r2SCANh predicts that tungstic oxide (WO<sub>3</sub>) (space group P2<sub>1</sub>/c) has a magnetic moment of 0.00 μB/atom. r2SCAN+rVV10 gives Ge<sub>3</sub>Ir<sub>2</sub>S<sub>3</sub>(3-2-12) (space group R-3) (remark: may be polar) a surface energy of 1.32 J/m2. r²SCAN gives PdCdAs (space group I4/mmm) a volume of 18.9 Å³/atom. r²SCAN predicts that NiB<sub>12</sub> (space group R-3m) has a shear modulus of 138 GPa and a Young's modulus of 336 GPa. Meep, on r2SCAN+rVV10 with the gap of HSE06 gives CsAlTe<sub>2</sub> (space group C2/c) a wire-grid extinction ratio at 248 nm of 43.9 dB and a wire-grid transmittance at 248 nm of 39 %. r2SCAN0, of the electrons alone, at long wavelengths gives Rb3ReO5 (space group P-421m) a birefringence of 0.072 and a refractive index of 1.653. r²SCAN predicts that cubic strontium titanium oxide has a density of 5.11 g/cm³, an energy above competing phases of -46 meV/atom and a cohesive energy of 6.45 eV/atom. As measured, SrTiO3 (Pm-3m) has a density of 5.13 g/cm³ (synthetic). r²SCAN predicts that HfSb (space group P2<sub>1</sub>3) has a shear modulus of 61 GPa and a Young's modulus of 155 GPa. r²SCAN gives C14 TaMn<sub>2</sub> a formation energy of -0.10 eV/atom. In experiments on it, the formation enthalpy is -43.51 kJ/mol (C14 Laves, MgZn2-type, high-temperature direct synthesis calorimetry). Boltzmann equation in PET-MAD, on a structure that the potential relaxed and DFT didn't gives AgBa3GaSe5 (space group Pnma) (temperature: 300) a mean width of the phonons, as a share of their frequency, at 300 K by the Boltzmann equation in a learned potential of 10.89 %. optB86b-vdW gives Pb<sub>3</sub>As<sub>2</sub> (space group R-3m) a magnetic moment of 0.00 μB/atom. r²SCAN predicts that potassium iodide (KI) (space group Cmcm) has a formation energy of -1.66 eV/atom. Experiment gives KI (Fm-3m) a formation enthalpy of -327.7 kJ/mol, or -1.698 eV/atom (298 K, thermochemical tables). r2SCAN+U gives KMn2FeO6 (space group C2/m) a volume of 14.0 Å³/atom. HSE06 predicts that Bi<sub>3</sub>NbO<sub>7</sub> (space group C222<sub>1</sub>) (remark: without LO-TO splitting) has a highest zone-center phonon of 846 cm-1. r2SCAN's bands fitted to HSE06's (with spin-orbit coupling) gives RhGeTe (space group Pbca) a band gap of the bands used, in HSE06 with spin-orbit coupling of 0.64 eV. r2SCAN+rVV10 predicts that Ag<sub>2</sub>SiS<sub>3</sub> (space group Cmc2<sub>1</sub>) has a formation energy of -0.45 eV/atom.